We ran DFT-PBE on a TaZrC$_2$(11-20) slab in R-3m (6.4-Å-thick slab) and found that its work function is 3.70 eV. When a Be$_2$CaGe$_2$(100) slab in P4/nmm (12.1-Å-thick slab) is calculated with DFT (LDA), the work function is 4.11 eV. We ran rev-vdW-DF2 on a 2D sheet of MoNbSe$_4$ in Cm (layer number N = 1) and found that its work function is 5.70 eV. We ran DFT-r2SCAN on a Zr$_5$CN$_4$(100) slab in C2/m (9.3-Å-thick slab) and found that its work function is 3.71 eV. We ran PBE+D3(BJ) on a 2D sheet of WTe$_2$ in Pmn2$_1$ (2 ML) and found that its work function is 4.36 eV. Experimentally, WTe2 (Pmn21) has a work function of 4.9 eV ((001) face, laser ARPES). When a film, in (11-20) orientation, of CdAu (≈8 Å thick, Cd → Tl substitution at the outermost Cd sites) is calculated with DFT-PBEsol, the work function is 4.12 eV. We ran DFT-PBEsol on the (11-20) surface of CoPtNi in P3m1 (3.9 Å film) and found that its work function is 4.94 eV. When the (101) surface of Th2Cu in I4/mcm (4.4 Å film) is calculated with DFT-r2SCAN (remark: doubtful: the k-mesh, or the interpolation on it, may be too coarse), the work function is 3.11 eV. When a film, in (001) orientation, of ReW$_2$ (slab thickness ca. 13 Å, Miller indices {110} referred to the underlying cubic lattice) is calculated with DFT-r2SCAN, the work function is 4.97 eV. When the (100) surface of LiFeP in P4/nmm (9.1 Å film) is calculated with rSCAN (remark: doubtful), the work function is 4.36 eV. We ran DFT-PBE on a Ti$_3$Pb(0001) slab in P6$_3$/mmc (4.7-Å-thick slab) and found that its work function is 4.16 eV. We ran DFT-r2SCAN on a Cl substitutional on Se (next to 1 Hf and 2 Ta) in a sheet of TaHfSe$_4$ (with 12.5% chlorine and -3% equibiaxial strain in the sheet plane) (remark: doubtful) and found that its work function is 5.04 eV.